With r2SCAN+D4, we obtain for Ag2S (space group P42/nnm) a calculated energy band gap of 0.84 eV. Experimentally, Ag2S (α) has a band gap of 0.9 eV (bulk, approximate).
With GW (G₀W₀@r2SCAN), we obtain for Rb2HgO2 (space group I4/mmm) (start: r²SCAN) a calculated energy band gap of 4.39 eV.
With r2SCAN+rVV10, we obtain for BaCa3As2O (space group I4mm) a calculated energy band gap of 1.20 eV.
With HSEsol, we obtain for stibnite Sb2S3 (space group Pnma) a calculated energy band gap of 1.76 eV. In the lab, it shows a band gap of 1.7 eV (0 K).
With HSE06, we obtain for ordered Mg0.5Zn0.5Te (space group I-42d) a calculated energy band gap of 2.79 eV.
Calculations on Co5Pd13Sn2 (space group P4/mmm) with PBE yield a calculated energy band gap of 0.00 eV.
With HSE06, we obtain for BAsTe3 (space group R3c) a calculated energy band gap of 1.37 eV.
Calculations on AlSeBr (space group Pca21) with DD-RSH-CAM with spin-orbit coupling yield a calculated energy band gap of 5.55 eV.
Calculations on CoMnSe2 (space group R3m) with r2SCAN yield a calculated energy band gap of 1.15 eV.
With PBE+U, we obtain for Cr2O3F (space group Pmc21) a calculated energy band gap of 0.00 eV.
Calculations on BaLaCuS3 (space group Cmcm) with HSE06 yield a calculated energy band gap of 2.25 eV.
Calculations on cubic Na3Bi with HSE06 yield a calculated energy band gap of 0.12 eV. In experiments on Na3Bi (P63/mmc), the band gap is 0.36 eV (film, 1 layer, 5 K, scanning tunnelling spectroscopy).
Calculations on MgMnF4 (space group P2/c) with r2SCAN+U+rVV10 yield a calculated energy band gap of 4.24 eV.
Calculations on Sr3Er2O6 (space group R-3c) with HSE06 (remark: 4f levels left out) yield a calculated energy band gap of 5.17 eV.
With HSE06, we obtain for LiYS2 (space group Cmmm) a calculated energy band gap of 2.75 eV.
Calculations on MgHfF6 (space group Fm-3m) with r2SCAN yield a calculated energy band gap of 8.37 eV.
With DD-r2SCANH with spin-orbit coupling, we obtain for beta-Lu2Si2O7 a calculated energy band gap of 8.23 eV. In the lab, it shows an optical gap of 7.15 eV (10 K, exciton peak in synchrotron VUV luminescence excitation).
With HSE06, we obtain for ordered In0.5Al0.5N (space group Cm) a calculated energy band gap of 2.70 eV. Experimentally, In0.5Al0.5N (alloy, wurtzite, P63mc) has an optical gap of 2.56 eV (film, sputtered on sapphire, degenerate n-type 10^20-10^21 cm-3, Burstein-Moss shifted).
With optB86b-vdW, we obtain for HSi2O3Cl (space group Cm) a calculated energy band gap of 6.30 eV.
Calculations on Ti3O (space group P-31c) with PBE yield a calculated energy band gap of 0.00 eV.
Calculations on DyBS3 (space group R-3) with HSE06 (remark: 4f levels left out) yield a calculated energy band gap of 2.68 eV.
With r2SCAN, we obtain for Co2ZnGeSi (space group P3m1) a calculated energy band gap of 0.00 eV.
With r2SCAN, we obtain for Fe2V2O7 (space group P-1) a calculated energy band gap of 0.00 eV.
With r2SCAN, we obtain for ordered Sr0.5Ca0.5N (space group C2/m) a calculated energy band gap of 0.72 eV.